compound & space group & experiment & method & remark & energy of formation [eV/atom] \\
\hline
orthorhombic TaNb5N6 & Pmm2, orthorhombic & - & TPSS & doubtful: it includes the strain energy of another functional's geometry & -1.22 \\
monoclinic PtPdSi & Pm, monoclinic & - & RPBE & - & -0.64 \\
tetragonal Fe3Pt2Co3 & P-4m2, tetragonal & - & PET-OMat-S (machine-learned potential) & - & -0.10 \\
cubic Pb2SbPO6 & Fm-3m, cubic & - & PBE & - & -1.22 \\
cubic Lu3Co3Sb4 & I-43d, cubic & - & PBE & - & -0.58 \\
tetragonal LaPtSi & I4_1md, tetragonal & - & PBE & - & -1.11 \\
hexagonal FePt (iron platinum) & P-6m2, hexagonal & FePt (P4/mmm): formation enthalpy -46 kJ/mol (high-temperature direct synthesis calorimetry) & PBEsol & - & -0.09 \\
Y2V2AlSb & Amm2 & - & SevenNet-l3i5 (machine-learned potential) & not the ground state & -0.29 \\
Cu2GaAlO4 & P-3m1 & - & PBE & - & -1.69 \\
monoclinic Cu2NiZr2F14 & C2/m, monoclinic & - & PBE+U & - & -3.10 \\
monoclinic Mg4TeSeS2 & Cm, monoclinic & - & PBE & doubtful: it includes the strain energy of another functional's geometry & -1.22 \\
trigonal Y3Sc2InN6 & P3m1, trigonal & - & r²SCAN+SOC & doubtful: it includes the strain energy of another functional's geometry & -1.66 \\
orthorhombic Ba3Sr2Cr5O15 & Cmmm, orthorhombic & - & PBE+U & - & -2.53 \\
ZrGeSi2O8 & P3m1 & - & r2SCAN & - & -2.72 \\
ZrPdGe2Si2 & C2 & - & MACE-MPA-0 (machine-learned potential) & - & -0.22 \\
rhombohedral BaAl2ZrO6 & R32, rhombohedral & - & LDA & - & -3.32 \\